Calculated properties

PBE run on HfLi8O6 [R-3, #148] finished: hole mass (harmonic mean over directions) = 1.295 m_e
Stillinger-Weber (force field) run on HgCd5Se3Te3 [Cm, #8], +1% uniaxial deformation along [100] finished: energy relative to the unstrained cell = 0.576 meV/atom, uniaxial stress, positive in tension = 0.601 GPa
PBEsol run on NaAgBr2 [R-3m, #166], at the lattice parameters of AgNaCl2 finished: lowest optical phonon at the zone centre (negative if imaginary) = 97.20 cm⁻¹, mean electronic relative permittivity = 4.458, long-wavelength refractive index (mean over directions) = 2.111, birefringence (extraordinary less ordinary index) = -0.074
PBEsol run on BiGaZr2 [Amm2, #38], shear strain of +1.5% between the [001] and [010] directions finished: density of states within about 0.2 eV of the Fermi level = 0.368 states/eV per atom, mean Fermi velocity = 3.641 10⁵ m/s, energy relative to the unstrained cell = 0.454 meV/atom, shear stress = 0.454 GPa
PBEsol run on RuCuAl4 [P4/mmm], +0.75% biaxial strain in the (110) plane finished: volume = 16.5 Å³/atom
LDA run on MoSiC2 [P3m1, #156], +2.4% equibiaxial strain in (0001) finished: calculated band gap = 0.00 eV
PBEsol+SOC run on ZrV [Pm-3m, #221] finished: density of states within about 0.4 eV of the Fermi level = 1.330 states/eV per atom, largest spin moment on one atom = 1.773 μB
PBE+D3(BJ) run on CuLi2Br3 [P-3m1, #164] finished: lowest optical phonon at the zone centre (negative if imaginary) = 50.84 cm⁻¹
PBE+D3(BJ) run on FeB3N4 [P-6m2], at 1.5 GPa finished: density of states within about 0.2 eV of the Fermi level = 0.164 states/eV per atom
PBE+SOC run on rock-salt CdTe [Fm-3m] finished: volume = 28.3 Å³/atom; vs measured: CdTe (F-43m): volume 34.01 Å³/atom (diffraction)
PBEsol run on NbCrO4 [I-4m2, #119] finished: volume = 11.8 Å³/atom
rev-vdW-DF2 run on SiSe2 [Ibam], on the lattice of SiS2 finished: lowest optical phonon at the zone centre (negative if imaginary) = 81.04 cm⁻¹
GW (G₀W₀@PBEsol) run on Cu2ScAlO4 [P-3m1], on the lattice of Cu2GaAlO4 finished: calculated smallest direct gap = 3.227 eV
r2SCAN run on CrFeCo2N4 [Cm] finished: volume = 9.6 Å³/atom
PBE run on AgLi3B4C4 [P2/m, #10] finished: volume = 8.4 Å³/atom
PBEsol run on SnPdNiAu [P3m1, #156], -2.4% equibiaxial strain in (11-20) finished: volume = 17.5 Å³/atom
SCAN run on Hg4CdS5 [I-4m2, #119] (remark: doubtful: it includes the strain energy of another functional's geometry) finished: formation energy = -0.28 eV/atom
LDA run on columbite Nb2CaO6, +1.5% (001) biaxial strain, out-of-plane dimension fixed finished: mean distance to the nearest neighbour = 1.910 Å, shortest distance from O to its first shell of neighbours = 1.788 Å, longest distance from O to its first shell of neighbours = 2.057 Å
HSE06@PBE run on GaN, sheet finished: ionization energy = 6.20 eV
PBE+D3 run on trigonal Te [P3121, #152] finished: volume = 33.4 Å³/atom; vs measured: volume 33.94 Å³/atom (diffraction)
WC run on BiInBa [P63/mmc, #194] (remark: doubtful) finished: density of states within about 0.2 eV of the Fermi level = 0.713 states/eV per atom
PBEsol run on perovskite CdCsF3, -0.8% equibiaxial strain in (001) finished: volume = 17.5 Å³/atom
PBE+D3(BJ) run on In4SeS3 [P1, #1], +0.75% equibiaxial strain in (001) finished: volume = 24.2 Å³/atom
PET-MAD-S 1.6 (machine-learned potential) run on MoTiSe4 [Imma, #74] finished: lowest optical phonon at the zone centre (negative if imaginary) = -84.28 cm⁻¹
PBE run on PtBe5 [F-43m, #216] finished: density = 7.491 g/cm³, mean distance to the nearest neighbour = 2.227 Å, lattice constant a = 5.971 Å, mean distance from the Pt site to its 16 nearest neighbours = 2.504 Å; vs measured: a = 5.971 Å (single crystal, single-crystal X-ray diffraction)
MACE-MPA-0 (machine-learned potential) run on GaInTe3 [R32, #155] finished: volume = 30.6 Å³/atom
PBE run on BaZrGa2Pb2 [Amm2], on the lattice of CaZrGa2Pb2 finished: density of states within about 0.2 eV of the Fermi level = 0.538 states/eV per atom
WC run on Hf7ZrSi8 [Pmmm, #47] finished: density of states within about 0.4 eV of the Fermi level = 0.521 states/eV per atom
PBE run on thortveitite-type V2Cd2O7, -2.4% equibiaxial strain in (001) finished: calculated smallest direct gap = 2.561 eV
PBEsol run on AlGa4InAs6 [P3m1, #156], -1.5% [0001] uniaxial strain, lateral dimensions fixed (remark: doubtful: the gap is so narrow that the bands may be inverted) finished: mean electron effective mass = 0.14 m_e
revPBE run on Si5Ge3 [P-43m, #215] finished: hole mass (harmonic mean over directions) = 0.167 m_e
PBE+D3 run on AlInPAs [Pmm2, #25], under 2 GPa finished: calculated band gap = 1.08 eV